Calculated properties

Crystal & Space group & System & Method & Remark & Result & experimental value \\
\hline
1T-TiS2 & P-3m1 & neutral copper at an interstitial site (Cu_i), cell size N_atoms = 27 & r2SCAN+D3(BJ) & - & maximum host-atom displacement 0.115 Å & - \\
Cd3ZnSSe3 & Cm & - & HSE06@PBE & - & calculated electronic band gap 1.57 eV & - \\
Pt2GeSi & - & (100) slab, approximately 7 Å thick, indexed in the ordered unit cell, with Pb on the outermost Ge sites & PBEsol & - & calculated electronic band gap 0.00 eV & - \\
HfZrS4 & P-3m1 & As substituting for S (next to 3 Hf), under +1.5% of biaxial strain in the (0001) plane, 1 in 16 & LDA & doubtful & cell spin magnetic moment 0.002 μ_B; largest single-site spin moment (m_max) 0.000 μ_B & - \\
rhombohedral CuAl & R-3m & - & MACE-MPA-0 (machine-learned potential) & - & mean atomic volume 13.7 Å^3/atom & CuAl (C2/m): volume = 14.03 Å³/atom (diffraction) \\
t-Te & - & - & r2SCAN & - & mean atomic volume 36.1 Å^3/atom & volume = 33.94 Å³/atom (diffraction) \\
(111) cubic Ag surface & Fm-3m & 12.0 Å thick & BLYP & - & electronic DOS in a window of about ±0.2 eV centered on the Fermi energy 0.298 states/eV per atom & - \\
CsNaK2Cl4 & Amm2 & - & r2SCAN & - & effective mass of electrons 0.48 m₀ & - \\